Sr4Ga3Al3O13 (P-43n) by r2SCAN (remark: without LO-TO splitting) -> highest-frequency Γ mode without LO–TO splitting 879 cm-1
NbMoSb (I4/mmm) by r2SCAN -> density 8.67 g/cm^3, E$_{compound}$ − E$_{competing}$ phases 153 meV/atom, cohesive energy 4.95 eV per atom, D(E$_F$) 0.56 per eV per atom
Hg2MoO4·H2O (Pbcn) by r2SCAN -> E$_{form}$ -1.24 eV per atom
Ba$_2$Sr (Cmmm) by linear response in PBEsol -> electron-phonon coupling constant λ 0.26
RbMo2SbO8 (Pcca) by r²SCAN+rVV10 -> atomic volume 16.0 Å³/atom
YCuTe$_2$ (P6$_3$mc) by HSE06 -> atomic volume 28.7 Å³/atom
Cs$_3$Zr$_4$Se$_8$ (R3m) by PBEsol -> density 5.43 g/cm^3, D(E$_F$) 0.41 per eV per atom
PbP$_2$O$_6$ (P2$_1$/c) by r2SCAN -> net magnetic moment μ 0.00 μB per atom
KNaTi$_2$O$_5$ (Cm) by r²SCAN+rVV10 (remark: without LO-TO splitting) -> highest-frequency Γ mode without LO–TO splitting 898 cm-1
Na$_3$O(N$_3$) (R$\bar{3}$m) by vdW-DF-cx -> atomic volume 14.6 Å³/atom
Ti3N2H (P-3m1) by r2SCAN -> plasma energy ħω_p (r2SCAN) 3.54 eV, electrical resistivity of a square nanowire 8 nm wide at 300 K (r2SCAN) 63.7 micro-ohm cm, phonon-limited resistivity at 77 K from the Ziman formula (r2SCAN) 4.99 micro-ohm cm, temperature coefficient of the phonon-limited resistivity at 300 K in r2SCAN 0.451 % per K, r2SCAN Drude scattering time τ at 300 K 5.4 fs, resistivity anisotropy ρ$_{max}$/ρ$_{min}$ 1.60
(NO$_2$)NO$_2$Cl$_2$F$_4$ (Pm) by HSE06 -> computed minimum direct band gap 4.52 eV
ThSbAs (I4/mmm) by r²SCAN+rVV10 -> E$_{form}$ -1.14 eV per atom
Cu$_2$S (Fm$\bar{3}$m) by r2SCAN -> atomic volume 14.1 Å³/atom; vs measured: Cu2S (P43212): volume = 15.02 Å³/atom (diffraction)
NiAs-type ScTe (P6$_3$/mmc) by r2SCAN -> smallest eigenvalue of the plasma frequency tensor 2.65 eV, flat-surface solar absorptance 58 %, −Re(ε)/Im(ε) at a wavelength of 633 nm 0.00, reflectance at 633 nm 25 %, light transmittance τ$_v$ for a 10-nm-thick layer 65 %
Al3BC3 (P63cm) by r²SCAN, an upper bound -> energy gain from the polar distortion 0.8 meV/atom, ferroelectric switching barrier 0.8 meV/atom